Computed values

In experiments on undoped ZrO2 (P21/c), the band gap is 5.5 eV. hybrid DFT (HSE06) gives a Ca_Zr center in monoclinic ZrO₂ [P2₁/c] (substitution level 1/8) a calculated largest gap near E_F of 3.349 eV, a calculated electronic gap between occupied and empty levels of 1.671 eV, a total spin moment per cell of 2 μB and a largest on-site spin moment of 0.695 μB.

DFT (r2SCAN) predicts that a Ca_K center (10-fold site) in PdK₅O₂Br [P4/mmm] (substitution level 1/20) (remark: doubtful) has a calculated largest gap near E_F of 0.394 eV.

When undoped TaYO4 (C2/c) is measured, the band gap is 5.0 eV (transmittance). HISS gives a Fe_Ta center in M-TaYO₄ (substitution level 1/4) a calculated largest gap near E_F of 2.975 eV, a calculated electronic gap between occupied and empty levels of 2.975 eV, a total spin moment per cell of 3 μB and a largest on-site spin moment of 2.799 μB.

LC-ωPBE predicts that Zn substituting for Cd (site 3 of 3) in Cd4STe3 [Pmn21] (1 in 16) has a calculated largest gap near E_F of 6.297 eV and a calculated electronic gap between occupied and empty levels of 6.297 eV.